formula  symmetry  system  experimental value  functional  remark  result
HfNi2Si2  I4/mmm  (103) slab  -  RPBE  -  adsorption energy of H by RPBE -0.07 eV; adsorption energy of S by RPBE -2.00 eV; adsorption energy of H less that of S by RPBE 1.93 eV
KPd5As3  Cmcm  -  -  DFT (r2SCAN)  -  density 7.84 g/cm³; energy above competing phases -19 meV/atom; cohesive energy 3.81 eV/atom; states at Fermi level 0.44 per eV per atom
Nb4InC3  P63/mmc  -  -  DFT (r2SCAN)  -  volume 14 Å³/atom
LuFeAl  Amm2  -  LuFeAl (MgZn2 type, P63/mmc): saturation moment per atom 0.033 μB  DFT (r2SCAN)  -  magnetic moment 0.2 μB/atom
Hf20Ag3AuSn12  P-31m  -  -  DFT (r2SCAN)  -  formation energy -0.4 eV/atom
Ga2Al4O9  P-3c1  -  -  DFT (r2SCAN)  -  formation energy -2.9 eV/atom
TiIrGe  Pnma  (210) surface  -  DFT (r2SCAN)  on (210), O next to Ti, H to Ir and Ti  barrier to splitting adsorbed H2O in r2SCAN 0.39 eV; transition-state energy for splitting H2O in r2SCAN -0.597 eV
Zr2ZnSn3  Pmma  ISPIN = 1  -  DFT (r2SCAN)  -  formation energy -0.4 eV/atom
Ca2CdAs2  Cmc21  -  volume 25.44 Å³/atom (296 K, diffraction)  DFT (r2SCAN)  -  volume 25 Å³/atom
Cu2BeSnSe4  I-4  -  -  DFT (r2SCAN)  -  energy of the cheapest swap of two unlike atoms 0.38 eV
TlCu15Zn8Ge8S32  P-4  -  -  r2SCANh  -  theoretical band gap with spin-orbit coupling 1.08 eV; density 4.49 g/cm³; energy above competing phases 43 meV/atom
BaGa2Te2Se2  Cccm  (023) surface  -  r2SCAN+rVV10  may be polar  surface energy 0.5 J/m2
InV3O9  C2/c  -  -  r2SCAN+U  -  magnetic moment 0.0 μB/atom
CuPt-ordered GaAlAs2  R3m  -  -  hybrid DFT (HSE06)  -  theoretical least direct gap 1.77 eV; theoretical band gap with spin-orbit coupling 1.66 eV
BaPb3Te4  Cmmm  -  -  r2SCAN+rVV10  -  formation energy -0.9 eV/atom
chalcopyrite MgGeP2  -  antimony atom occupying a germanium lattice site (Sb_Ge)  -  r2SCAN, against HSE06's band edges  -  defect's donor level, below the conduction-band bottom 0.44 eV; defect's acceptor level, above the valence-band top 2.02 eV; defect's deepest level, from the nearer band edge 0.44 eV; peak of the defect's emission 1.28 eV; defect's classical barrier to capture 1.05 eV
NaGeTe2  P-1  -  -  G0W0@r2SCAN (with r2SCAN's spin-orbit coupling added)  -  theoretical least direct gap by G0W0 with spin-orbit coupling 1.60 eV; theoretical excess of the least direct gap over the band gap by G0W0 with spin-orbit coupling 0.07 eV
Ti6CN2  P42/mnm  (110) slab  -  RPBE  -  adsorption energy of N by RPBE -2.11 eV
PdAu  R-3m  (01-12) slab  -  RPBE  -  surface energy 0.8 J/m2
ThSc2Co  Cmcm  -  -  r2SCAN+rVV10  -  formation energy -0.1 eV/atom
Ag2HgSnTeSe3  Cm  -  -  r2SCAN+rVV10  -  density 6.47 g/cm³; energy above competing phases 33 meV/atom; cohesive energy 2.87 eV/atom
UTiNb2O10  Fddd  (001) slab  -  r2SCAN+rVV10  -  semilocal electron affinity 6.90 eV; semilocal ionisation energy 9.27 eV
CdZn3O4  Pmn21  -  -  hybrid DFT (HSE06)  -  magnetic moment 0.0 μB/atom
TiRu4Al3  I4/mmm  (100) slab  -  RPBE  -  work function 4.5 eV
Ho3TlC  Pm-3m  (210) slab  -  r2SCAN+rVV10  -  surface energy 1.8 J/m2
Cu7Mn11O24  P1  -  -  r2SCAN+U  -  volume 10 Å³/atom
chalcopyrite ZnSiAs2  I-42d  -  -  hybrid DFT (HSE06)  -  volume 22 Å³/atom
CuInGeS4  I-4  (100) surface  -  HSE06, as a correction to r2SCAN+rVV10  -  ionisation energy by HSE06 7.01 eV; electron affinity by HSE06 at the most stable face 4.42 eV
NaGaP  C2/m  (001) slab  -  r2SCAN+rVV10  -  ionization potential 2.9 eV
NbGaSi  Cmcm  -  -  r2SCAN+rVV10  -  formation energy -0.5 eV/atom
wurtzite-stannite Cu2MgSiSe4  -  -  -  hybrid DFT (HSE06)  -  theoretical least direct gap 2.10 eV; theoretical band gap with spin-orbit coupling 2.07 eV
Mg2Ga2Se5  P-3m1  neutral Se vacancy, Se-rich  -  DFT (r2SCAN)  -  formation energy 1.7 eV